Simulation summary

In3Al3NP5 [P3m1], uniaxial strain ε = +1.5% along [1-100]; r2SCANh (remark: doubtful); calculated smallest direct gap 0.351 eV
NaH2SI [Pmma]; HSE; calculated smallest direct gap 4.812 eV
red zinc diphosphide, under uniaxial strain of -2.25% in the [001] direction, other dimensions fixed; r²SCAN; calculated smallest direct gap 1.567 eV; vs experimental value: unstrained ZnP2 (P43212): smallest direct gap = 2.46 eV (at an unstated temperature)
Ba3NF3 [Pm-3m]; HSE; calculated smallest direct gap 1.552 eV
Sn2Pb2S2TeSe [Pm], +1.2% uniaxial strain along [100]; HSE; calculated smallest direct gap 1.301 eV
LiYRhP [F-43m]; HSE; calculated smallest direct gap 1.176 eV
CsCdCuSe2 [Cmme]; HSE; calculated smallest direct gap 3.109 eV
AgLi2PS4 [I-42m], +4.5% shear deformation between [100] and [001]; HSE; calculated smallest direct gap 3.782 eV; energy relative to the unstrained cell 2.484 meV/atom; shear stress 0.887 GPa
Ag3AuS2 [R32]; MS2; calculated smallest direct gap 1.578 eV
LiScO2 (lithium scandium oxide) [I41/amd]; HSE; calculated smallest direct gap 5.752 eV
RaSe (radium selenide) [Fm-3m], same cell size and shape as RaTe; GGA-PBEsol; calculated smallest direct gap 1.815 eV
2H-ScCuO2 [P63/mmc], uniaxial strain ε = -1% along [1-100]; r²SCAN; calculated smallest direct gap 2.567 eV; vs experimental value: unstrained ScCuO2 (3-layer polytype, R-3m): optical gap = 3.88 eV (powder, UV-vis absorption spectra)
BeHgS2 [I-42d]; HSE; calculated smallest direct gap 2.536 eV
delafossite LaCuO2; SCAN0; calculated smallest direct gap 4.861 eV
ordered In0.4Ga0.6Sb [I-4m2]; HSE; calculated smallest direct gap 0.431 eV; hole mass (harmonic mean over directions) 0.063 m_e; vs experimental value: In0.4Ga0.6Sb (alloy, F-43m): band gap = 0.4 eV (polycrystal, 300 K, electrical and optical), hole mass = 0.35 m_e (polycrystal, 300 K)
RbNa2F3 [Immm]; HISS; calculated smallest direct gap 8.873 eV
chalcopyrite zinc germanium diarsenide, uniaxial strain ε = -1% along [100]; HSE; calculated smallest direct gap 1.021 eV; energy relative to the unstrained cell 0.558 meV/atom; uniaxial stress, positive in tension -0.779 GPa; vs experimental value: unstrained ZnGeAs2 (I-42d): band gap = 1.16 eV (thermal gap, extrapolated to 0 K, conductivity)
ordered Cd0.25Zn0.75Te [R3m], uniaxial strain ε = +4.5% along [11-20]; GW (G0W0@r2SCAN); calculated smallest direct gap 1.971 eV
Al2SiSe [I-42d], on the lattice of Al2SiTe; TASK; calculated smallest direct gap 2.339 eV
ordered Cs0.5K0.5AgO2 [C2], under biaxial strain of -3% in the (001) plane; B3PW91; calculated smallest direct gap 3.328 eV
KNaZnO2 [C2/c]; GGA-PBEsol; calculated smallest direct gap 1.828 eV
tetradymite-type Sb2SeTe2 [R-3m]; HSE; calculated smallest direct gap 0.198 eV; vs experimental value: band gap = 0.34 eV (296 K, optical transmission)
AlBN2 [Pmn21], under biaxial strain of -0.5% in the (001) plane; HSE; calculated smallest direct gap 6.127 eV
gamma-indium(II) selenide, uniaxial strain ε = +1.5% along [1-100]; r2SCAN+D3(BJ); calculated smallest direct gap 0.712 eV; vs experimental value: unstrained InSe (rhombohedral, R3m): smallest direct gap = 1.35 eV
ordered BeZnS1.75Se0.25 [P3m1]; DD-RSH-CAM; calculated smallest direct gap 4.769 eV
zinc-blende indium monoantimonide; r²SCAN (remark: doubtful: the gap is so narrow that the bands may be crossed or inverted); calculated smallest direct gap 0.025 eV; vs experimental value: band gap = 0.17 eV (sphalerite, 300 K, direct)
CaMg2Bi2 [P-3m1]; HSE; calculated smallest direct gap 1.076 eV
Zn4SeTe3 [Pmm2]; DD-RSH-CAM+SOC; calculated smallest direct gap 2.123 eV
LiCdPSe4 [I-4]; optB88-vdW; calculated smallest direct gap 1.729 eV
Sr2AuP [R-3m]; GGA-PBEsol; calculated smallest direct gap 0.409 eV
Zr3S4Se2 [Cm]; optB88-vdW; calculated smallest direct gap 0.863 eV
HfSnS2Se2 [Cm], uniaxial strain ε = -3% along [001]; HSE06+D3(BJ); calculated smallest direct gap 0.985 eV; energy relative to the unstrained cell 7.015 meV/atom; uniaxial stress, positive in tension -3.240 GPa